DFT results

monoclinic Tl2PbI4 (C2/m) was studied in AM05, where its atomic volume equals 43.6 Å^3/atom.

rhombohedral La2MnNiO6 was studied in PET-OMat-S (machine-learned potential), where its atomic volume equals 12.0 Å^3/atom.

monoclinic FeRu3Pt8 (C2/m) was studied in SevenNet-l3i5 (machine-learned potential) (remark: not the ground state), where its atomic volume equals 14.9 Å^3/atom.

As measured, Bi2Se3 (R-3m) has a volume of 28.38 Å³/atom (diffraction). monoclinic dibismuth triselenide (C2/m) was studied in BEEF-vdW, where its atomic volume equals 32.2 Å^3/atom.

tetragonal CsAgMgTe2 (I-4m2) (+1.5% uniaxial strain along [100]) was studied in DFT (r2SCAN), where its atomic volume equals 34.2 Å^3/atom.

orthorhombic Ti3Ga5 (Pmmm) was studied in HSE12, where its atomic volume equals 15.4 Å^3/atom.

orthorhombic TiAg4Al (Cmmm) was studied in hybrid DFT (HSE06), where its atomic volume equals 16.7 Å^3/atom.

Within AM05, hexagonal MoRuP (P-62m) is found to have an atomic volume of 13.2 Å^3/atom.

Within hybrid DFT (HSE06), Ga4Al3N7 (R3m) is found to have an atomic volume of 8.8 Å^3/atom.

monoclinic Mg2Ge2PBi3 (C2) was studied in vdW-DF-cx, where its atomic volume equals 31.3 Å^3/atom.

LaMgNi2Ga2 (P-3m1) (at 6 GPa) was studied in DFT (r2SCAN), where its atomic volume equals 17.0 Å^3/atom.

Experiment gives ZnS (16-layer polytype, P63mc) a volume of 19.78 Å³/atom (diffraction). Within PBEsol+D3, 6H-ZnS (P63mc) is found to have an atomic volume of 19.1 Å^3/atom.

Within DFT-PBEsol, trigonal Ba3Au2Cd2As4 (P-3m1) is found to have an atomic volume of 26.6 Å^3/atom.

Zr2MgAl (Pmmm) was studied in MS-B86bl, where its atomic volume equals 20.7 Å^3/atom.

Within DFT-PBEsol, Na3LiBr4 (Pm-3m) is found to have an atomic volume of 24.7 Å^3/atom.

Hf2AlN (Immm) was studied in hybrid DFT (HSE06), where its atomic volume equals 15.8 Å^3/atom.

Within DFT (r2SCAN), CsAuZrF6 (C2) is found to have an atomic volume of 22.0 Å^3/atom.

Measurements on Cu2CdSiS4 (Pmn21) find a volume of 19.24 Å³/atom (diffraction). Within DFT-PBEsol, wurtzite-stannite Cu2CdSiS4 is found to have an atomic volume of 18.7 Å^3/atom.

monoclinic Sr2Bi2O2Te3 (C2/m) was studied in SevenNet-l3i5 (machine-learned potential), where its atomic volume equals 28.7 Å^3/atom.

GaAl2P3 (Imm2) was studied in DFT (r2SCAN), where its atomic volume equals 20.4 Å^3/atom.

Within r2SCAN0, hexagonal Sr2AgCuAs2 (P-6m2) is found to have an atomic volume of 23.6 Å^3/atom.

trigonal TiPtS2Se2 (P-3m1) (at 3 GPa) was studied in DFT (LDA), where its atomic volume equals 17.6 Å^3/atom.

tetragonal MgHfZrPd (P4mm) was studied in mBEEF, where its atomic volume equals 19.6 Å^3/atom.

Within PET-MAD-S 1.6 (machine-learned potential), orthorhombic LaPd2Pt2Ag (Imm2) is found to have an atomic volume of 18.6 Å^3/atom.